Simulation summary

Ca2Pd4InSn (P-3m1) by r2SCAN -> a-axis length 4.581 Å, c-axis length 9.079 Å
CdGaSbS (R3m), Hg substituting for Ga, 1 in 7 by r2SCAN -> a-axis length 4.257 Å, c-axis length 20.99 Å, mean dopant–neighbour distance over the 4 closest atoms 2.701 Å, volume change per atom 1.159 %
beta1-Cu3Al, Ag atom occupying a Cu lattice site (Ag_Cu) (next to 8 Cu), sublattice concentration 1/24 by r2SCAN -> a-axis length 5.814 Å, mean dopant–neighbour distance over the 8 closest atoms 2.591 Å, volume change per atom 1.666 %
titanium ruthenium nickel germanide (Ti2RuNiGe2) (Pmn2_1), In atom occupying a Ge lattice site (In_Ge) (next to 1 Ni, 3 Ru and 5 Ti), sublattice concentration 1/8 by r2SCAN -> a-axis length 3.869 Å, lattice constant b 6.308 Å, c-axis length 7.318 Å, mean dopant–neighbour distance over the 9 closest atoms 2.714 Å, volume change per atom 2.526 %
Ni2Mo3O8 (P63mc) by r2SCAN (remark: doubtful: a label or description may not fit the structure that was computed) -> a-axis length 5.755 Å, c-axis length 10.12 Å [expt.: a = 5.757, c = 9.88 Å (300 K, powder diffraction)]
Ti2CN (P3m1), Mo substituting for Ti (site 1 of 6), 1 in 24 by r2SCAN -> a-axis length 3.027 Å, c-axis length 14.84 Å, mean dopant–neighbour distance over the 6 closest atoms 2.163 Å, volume change per atom 0.166 %
Fe-Ir compound FeIr3 (P4/mmm), Pb atom occupying an Ir lattice site (Pb_Ir) (site 2 of 2), sublattice concentration 1/24 by PBEsol -> a-axis length 3.797 Å, c-axis length 3.782 Å, mean dopant–neighbour distance over the 12 closest atoms 2.765 Å, volume change per atom 1.997 %
Sc4CSb2 (I4/mmm), Pb substituting for Sb, 1 in 10 by r2SCAN -> a-axis length 4.456 Å, c-axis length 14.81 Å, mean dopant–neighbour distance over the 9 closest atoms 3.116 Å, volume change per atom 0.335 %
Sn3Ge3Se4Te2 (Cm), As substituting for Te (next to 4 Ge and 2 Sn), 1 in 6 by r2SCAN -> a-axis length 18.29 Å, lattice constant b 4.093 Å, c-axis length 8.795 Å, mean dopant–neighbour distance over the 6 closest atoms 2.877 Å, volume change per atom -2.127 %
Ti-Ni-Al compound TiNi2Al5 (I4/mmm) by r2SCAN -> a-axis length 3.915 Å, c-axis length 14.26 Å, ρ_calc 4.559 g/cm3, mean nearest-neighbour (NN) spacing 2.496 Å, average distance from Ni to its 12 nearest neighbors 2.578 Å
ordered Cd0.25Zn0.75O (Pmm2), Ni atom occupying a Zn lattice site (Ni_Zn) (site 2 of 2), sublattice concentration 1/12 by r2SCAN -> a-axis length 3.269 Å, lattice constant b 6.619 Å, c-axis length 4.743 Å, mean dopant–neighbour distance over the 4 closest atoms 1.960 Å, volume change per atom -0.308 %
D022 NbPd3, vanadium atom occupying a Pd lattice site (site 2 of 2), sublattice concentration 1/27 by r2SCAN -> a-axis length 3.905 Å, c-axis length 8.027 Å, mean dopant–neighbour distance over the 12 closest atoms 2.782 Å, volume change per atom 0.243 %